DFT results

Task: estimate the hybrid DFT (HSE06) result for triclinic ordered CsAl0.5In0.5C2O6 [P-1].
Answer: mean atomic volume 14 Å³/atom

Task: estimate the SevenNet-0 (machine-learned potential) result for monoclinic CsH3Cu2S2O10 [C2/m].
Answer: lowest zone-centre optic mode frequency (negative when imaginary) -111.9 cm⁻¹

Task: estimate the DFT (PBEsol) result for tetragonal Zn2Rh4TiMg [P4/mmm] (P4/mmm configuration, 67% heteroatomic pairs).
Answer: mean atomic volume 14 Å³/atom

Q: What does DFT (PBEsol) give for rhombohedral TiMnCl6 [R-3]?
A: The net spin moment is 0.6 μ_B/atom.

Q: What does LAK give for rhombohedral HfLa2SrO6 [R-3]?
A: The effective mass of electrons is 0.61 m0.

Q: What does hybrid DFT (HSE06) give for rhombohedral AgMoCl6 [R-3] (under uniaxial strain of +2% in the [1-100] direction, other dimensions fixed) (remark: doubtful)?
A: The theoretical VBM–CBM gap is 0.8 eV.

Q: What does SCAN0 give for Cd2Hg8Se3STe6 [Pm]?
A: The theoretical direct gap Eg,dir is 0.466 eV.

Task: estimate the r2SCAN+rVV10 result for trigonal Ac2SeTeBr2 [P-3m1].
Answer: hole effective mass mh* harmonically averaged over directions 0.384 m0

Task: estimate the PET-OMAD-S (machine-learned potential) result for orthorhombic GaZr5HfSb2 [Amm2] (-2% isotropic strain within the (001) plane).
Answer: mean atomic volume 21 Å³/atom

Q: What does MS-PBEl give for trigonal FeLiNa2H6 [P-3m1] (FM configuration)?
A: The mean atomic volume is 11 Å³/atom.

Task: estimate the SevenNet-l3i5 (machine-learned potential) result for orthorhombic ordered KRu2As1.5P0.5 [Amm2].
Answer: heat of formation -0.5 eV per atom

Q: What does MS0 give for Ni4AgSe8 [F-43m] (+1.6% uniaxial strain along [111])?
A: The N(E) within ~0.4 eV of EF is 0.522 states/eV per atom.

Q: What does DFT (PBEsol) give for rhombohedral LaPbPSe [R3m]?
A: The hole effective mass mh* harmonically averaged over directions is 0.239 m0, the arithmetic mean of the Voigt and Reuss shear moduli is 30.36 GPa, the Young's modulus (Voigt–Reuss–Hill average) is 76.93 GPa, the elastic constant C11 is 97.93 GPa and the elastic constant C12 is 29.29 GPa.

In the lab, GeBi2Te4 (alloy, R-3m) shows a formation enthalpy of -114 kJ/mol, or -0.1688 eV/atom (quantitative DTA).
Q: What does MACE-MPA-0 (machine-learned potential) give for GeBi2Te4 [I-4m2]?
A: The heat of formation is -0.1 eV per atom.

Task: estimate the DFT (PBEsol) result for rhombohedral RhOsSr2O6 [R-3].
Answer: net spin moment 0.3 μ_B/atom

Task: estimate the DFT (LDA) result for tetragonal Ir6CrV [P4/mmm].
Answer: mean atomic volume 13 Å³/atom

Task: estimate the evGW0@r2SCAN result for hexagonal MoClI3 [P63mc].
Answer: theoretical VBM–CBM gap 2.8 eV

Q: What does hybrid DFT (HSE06) give for monoclinic InRbAs [C2/m]?
A: The theoretical direct gap Eg,dir is 1.257 eV.

Task: estimate the MACE-MPA-0 (machine-learned potential) result for orthorhombic NiSc3 [Cmcm] ((001) plane strained biaxially by -4.5%, remaining dimensions unchanged).
Answer: energy difference ΔE with respect to the unstrained lattice 38.28 meV/atom and mean biaxial stress (tension positive) -7.410 GPa

Q: What does DFT (PBEsol) give for tetragonal Nb5Se4 [I4/m] (+3% isotropic strain within the (110) plane)?
A: The mean atomic volume is 19 Å³/atom.

Task: estimate the DFT (PBEsol) result for tetragonal Ag5Nb [P4/mmm] (at the lattice parameters of ZrAg5).
Answer: theoretical VBM–CBM gap 0.0 eV

Task: estimate the DFT (r2SCAN) result for rhombohedral Hg4Pb3Se2Te5 [R3m].
Answer: theoretical density 6.846 g cm⁻³, ⟨dNN⟩ 2.868 Å, unit cell dimension a 4.648 Å, cell parameter along the c axis 86.32 Å and average Pb-site bond length (4 nearest neighbors) 3.055 Å

Q: What does OFR2 give for WCo7 [Fm-3m]?
A: The N(E) within ~0.2 eV of EF is 0.870 states/eV per atom, the spin polarisation in the vicinity of the Fermi level is -71.16 % and the highest spin magnetic moment among all atomic sites is 2.021 μ_B.

Q: What does r2SCAN+SOC give for monoclinic Pb3CaGe2O8 [C2]?
A: The effective mass of electrons is 1.25 m0.